Simulation summary

| Compound | Symmetry | Case | Functional | Remark | Volume [Å³/atom] | measured |
|---|---|---|---|---|---|---|
| Nb2GaSi (niobium gallium silicide) | P6_3/mmc | - | r²SCAN | - | 17.6 | - |
| Li2CaGe | Fm-3m | - | PET-OMAD-S (machine-learned potential) | - | 17.5 | - |
| Sr3SnF2 (strontium tin fluoride) | Cmcm | at 1 gigapascals | GGA-PBEsol | - | 26.3 | - |
| SrPdSb2O6 | R3 | - | r²SCAN | doubtful: two programs disagree under PBEsol | 15.2 | - |
| Pt3AuZn4 intermetallic | P4/mmm | - | r²SCAN | - | 14.6 | - |
| Ga2SeS | P2/m | +0.5% strain applied along the [010] axis | GGA-PBEsol | - | 21.1 | - |
| CsRb2CdF5 (cesium rubidium cadmium fluoride) | Immm | (100) biaxial strain, ε = -1.5% | r²SCAN | - | 20.5 | - |
| CuLi2PS4 | I-42m | - | MACE-MPA-0 (machine-learned potential) | - | 18.8 | - |
| Ge9Sn | I-4 | (001) biaxial strain, ε = -0.8% | GFN1-xTB (tight binding) | - | 24.7 | - |
| TiO2 | P6222 | - | r²SCAN | - | 19.7 | TiO2 (P42/mnm): volume 10.41 Å³/atom (diffraction) |
| LuHI2 | P6_3/mmc | - | r2SCAN+D3(BJ) | - | 25.5 | - |
| LiBi4Nb3O14 (lithium bismuth niobium oxide) | C2/c | - | r²SCAN | - | 13.7 | volume 13.56 Å³/atom (293 K, diffraction) |
| InB5AsSb5 | P3m1 | - | r²SCAN | - | 19.7 | - |
| PuGe (plutonium germanide) | Pnma | - | MACE-MPA-0 (machine-learned potential) | doubtful: it relaxed to a cell whose proportions differ from the given one's by over 8% | 23.7 | - |
| SbSeBr | P6_3mc | - | r2SCAN+D4 | - | 30.2 | - |
| InGaSe2 | P3m1 | - | MACE-MPA-0+D3(BJ) (machine-learned potential) | - | 27.3 | - |